Simulation summary

Li2HgSiSe4 (I-42m)
functional: DFT-r2SCAN
hole effective mass m_h* harmonically averaged over directions: 1.314 m₀

orthorhombic Lu5ScZn5Si (Cmm2)
functional: vdW-DF-cx
N(E) within ~0.4 eV of E_F: 0.677 states/eV per atom

orthorhombic Zn3Ga2Ge3N8 (Cmm2), substitutional In on the Ga site (site 1 of 2), substituted fraction x = 1/4
functional: DFT-PBEsol
substitution energy: 1.63 eV

Y2Ni2Sn, slab cut parallel to the (100) plane, film thickness ~7 Å, plane indexed on the ordered lattice, Pt replacing the outermost Ni atoms
functional: DFT-PBEsol
work function Φ: 3.24 eV

monoclinic TaMo3Se2S4Te2 (Cm)
functional: DFT-r2SCAN
remark: doubtful: it includes the strain energy of another functional's geometry
mixing energy relative to TaMo3Se6Te2 and TaMo3S6Te2 in the Cm structure: -8.601 meV per atom

corundum-type titanium(III) oxide, substitutional Ir on the Ti site, substituted fraction x = 1/16
functional: DFT-HSE06
remark: doubtful: a missing or small moment may come from starting with too little spin, or none
substitution energy: 7.45 eV

CrMn3Te8 (R-3m), sheet, 1 layer
functional: r2SCAN+rVV10
net magnetic moment μ: 0.97 μB/atom

trigonal CsRbCd2P2 (P-3m1)
functional: DFT-PBEsol
compression modulus: 32 GPa

PbSnSSe (R-3m), (10-10) surface, 3.6 Å film
functional: DFT-HSE06
IP: 4.93 eV

hexagonal Zr6RuTe2 (P-62m)
functional: HSE12s
atomic volume: 21.4 Å³ per atom

orthorhombic NbCoAl (Amm2), neutral Al on the Co site (site 2 of 3), 36 atoms per supercell
functional: DFT-r2SCAN
avg. 1NN radial relaxation around the defect (+ outward, − inward): 0.120 angstrom
largest displacement of a host atom: 0.174 angstrom

Gd2S3-type scandium oxide, (100)-oriented surface, slab thickness = 11.2 Å
functional: MACE-MPA-0 (machine-learned potential)
surface energy per unit area: 0.68 J/m2

rhombohedral CoPd (R-3m)
functional: DFT-HSE06
remark: doubtful: the cells may be in different spin or electronic states, so their differences needn't come from the stated change
net magnetic moment μ: 1.15 μB/atom
experiment: CoPd (alloy, Fm-3m): saturation moment per atom = 1.165 μB (magnetic induction)

Hf2Ti2Al3 (Cmmm)
functional: mBEEF
N(E) within ~0.4 eV of E_F: 0.576 states/eV per atom

tetragonal SrAgZnSi2 (I-4m2), (100)-oriented surface, slab thickness = 4.3 Å
functional: DFT-r2SCAN
remark: doubtful
N(E) within ~0.2 eV of E_F: 0.321 states/eV per atom

tetragonal Pd9CuIn2 (P4/mmm), neutral Pd monovacancy (site 4 of 4), 24 atoms per supercell
functional: HISS
N(E) within ~0.4 eV of E_F: 0.423 states/eV per atom

orthorhombic Hf2ZrN (Cmmm)
functional: r2SCAN+SOC
N(E) within ~0.2 eV of E_F: 0.421 states/eV per atom
mean Fermi velocity ⟨v_F⟩: 4.217 10⁵ m/s

tetragonal Nb5S2 (I4/mmm)
functional: r2SCAN+rVV10
N(E) within ~0.2 eV of E_F: 0.630 states/eV per atom

orthorhombic RbAuS2 (Cmcm), (100)-oriented surface, slab thickness = 8.5 Å
functional: DFT-r2SCAN
electron affinity: 3.90 eV

monoclinic LaSc3Lu4S12 (Pm)
functional: PET-OMAD-S (machine-learned potential)
atomic volume: 21.3 Å³ per atom

triclinic CsRbHg3Sn2S8 (P1)
functional: r2SCAN+D3(BJ)-ATM
remark: doubtful
hole effective mass m_h* harmonically averaged over directions: 1.264 m₀

monoclinic BaBi3 (C2/m)
functional: DFT-PBEsol
formation energy: -0.50 eV/atom

hexagonal Zr5MnSb3 (P6_3/mcm), substitutional Ti on the Zr site (8-fold site), substituted fraction x = 1/20
functional: DFT-r2SCAN
remark: doubtful
net magnetic moment of the simulation cell (spin only): 9.818 Bohr magnetons

monoclinic TiSi2C3 (Cm), neutral C monovacancy (site 4 of 6), 48 atoms per supercell
functional: DFT-PBEsol
net magnetic moment of the simulation cell (spin only): 2 Bohr magnetons
largest local magnetic moment (spin contribution): 0.362 Bohr magnetons